We ran DFT-PBEsol on Ruddlesden-Popper Sr₂TiO₄ in I4/mmm (+4.5% shear, axes [100] and [001]) and found that its lowest Γ-point phonon frequency excluding acoustic modes (imaginary reported as negative) is 111.9 1/cm, its direction-averaged optical dielectric constant is 5.035 and its zero-frequency electronic refractive index (directional average) is 2.244. In experiments on unstrained Sr2TiO4 (I4/mmm), the electronic permittivity is 4.5 (powder, infrared reflectivity fit).